1. BaS [R3m]: sX-LDA calculated band gap 2.7 eV [experiment: BaS (Fm-3m): band gap = 4.0 eV]
2. AlInAg₂S₂Se₂ [C2]: LAK calculated band gap 1.7 eV
3. ScGeTe₃ [P3̄1m], using the ScSiTe₃ cell parameters: HSE06+D3(BJ) calculated band gap 0.6 eV
4. BiZrMg [P4/nmm]: LDA calculated band gap 0.0 eV
5. CoNi2Ga [P4/mmm]: HISS (remark: doubtful: the cell isn't fully relaxed) calculated band gap 0.0 eV
6. PtSn₂S₄Se₂ [C2/m], -1% equibiaxial strain in (100): evGW@r2SCAN calculated band gap 1.6 eV
7. Pb₃Y₆O₂ [I4/mmm]: r²SCAN calculated band gap 0.0 eV
8. Li₆S₂Se [I4/mmm]: HSE calculated band gap 4.1 eV
9. V2CSe2 [R-3m]: HSE12s calculated band gap 0.0 eV
10. InAuI2 [C2/m]: LMBJ calculated band gap 0.8 eV
11. AlSe [Pnnm]: evGW0@PBEsol calculated band gap 2.5 eV
12. InRh₂Fe [Fm3̄m]: HSE calculated band gap 0.0 eV
13. Cu₄NbZn [F4̄3m]: r2SCAN-L calculated band gap 0.0 eV
14. ZrSi₃C₄ [Amm2]: LDA calculated band gap 0.9 eV
15. SrKSb [F4̄3m]: HSE calculated band gap 1.9 eV
16. La₂Ag₂SiGa [P3m1]: HSE03 calculated band gap 0.0 eV
17. CuPd₂Ca₂ [Immm]: HSE calculated band gap 0.0 eV
18. ZnTe [F-43m], +0.5% uniaxial strain along [111]: CAM-B3LYP calculated band gap 4.7 eV [experiment: unstrained ZnTe (F-43m): band gap = 2.3 eV (bulk)]
19. SrLaF5 [C2/c]: HISS+SOC calculated band gap 10.2 eV
20. Lu₂SiO₅ [I4₁/amd]: r²SCAN calculated band gap 3.7 eV [experiment: Lu2SiO5 (C2/c): optical gap = 6.6 eV (8 K)]
21. Pt₃MgO₈ [R3̄m]: r2SCAN+D3(BJ)-ATM calculated band gap 0.0 eV
22. ZrTi₃ [Cmmm]: LDA (VWN) calculated band gap 0.0 eV [experiment: Ti0.75Zr0.25 (alloy, α (hcp), P63/mmc): band gap = 0 eV (a metal, no gap)]
23. Mg₂SrBa₂Sb₄ [C2/m]: rVV10 calculated band gap 0.0 eV
24. Hg₂CdZnSeTe₃ [Pmm2]: PBE0 calculated band gap 1.2 eV